Simulation summary

optB86b-vdW predicts that hexagonal tungsten disulfide [#186] (in the SnS$_2$ lattice) has a density of states N(E) averaged over approximately E$_F$ ± 0.2 eV of 0.787 states/eV per atom.
PBEsol predicts that tetragonal BaCaZn [#107] (remark: without LO-TO splitting) has a maximum zone-center phonon frequency (no LO-TO splitting) of 145 cm⁻¹.
HSE06 predicts that tetragonal cesium tin chloride [#140] has a calculated minimum direct energy gap of 1.617 eV. In the lab, CsSnCl3 (cubic perovskite, Pm-3m) shows a band gap of 2.83 eV (powder, 300 K, UV-visible diffuse reflectance).
rev-vdW-DF2 gives cubic Co$_2$GaGe [#225] (remark: without LO-TO splitting) a maximum zone-center phonon frequency (no LO-TO splitting) of 210 cm⁻¹.
PET-OMat-S (machine-learned potential) gives cubic Sr$_3$PCl$_3$ [#221] a modulus of rigidity (Hill average) of 22.12 GPa, a Young's modulus (Voigt–Reuss–Hill average) of 54.58 GPa, a stiffness matrix element C11 of 81.46 GPa, a stiffness matrix element C12 of 10.50 GPa, a stiffness matrix element C44 of 15.97 GPa and a Hill-averaged Poisson ratio of 0.234.
WC predicts that LaNb2Al4 [I4/mmm] has an atomic volume of 19.0 A^3/atom.
r2SCAN gives tetragonal BaCuZnGa$_2$ [#119] (in the BaAuZnGa$_2$ lattice) a calculated electronic band gap of 0.00 eV.
HSE06 predicts that anti-ReO3 copper nitride (-1.5% [111] uniaxial strain) has a unit-cell edge length a of 3.815 angstrom, a crystallographic density D$_x$ of 6.121 g/cc, a mean distance to the closest neighbouring atom of 1.908 angstrom, a shortest center-to-vertex distance in the N coordination polyhedron of 1.908 angstrom, a distance from nitrogen to the furthest atom in its first coordination sphere of 1.908 angstrom and an average transverse strain of 0.625 %. In experiments on unstrained Cu3N (Pm-3m), the density is 5.84 g/cm³ (298 K). In experiments on unstrained Cu3N (cubic, Pm-3m), a = 3.8 Å.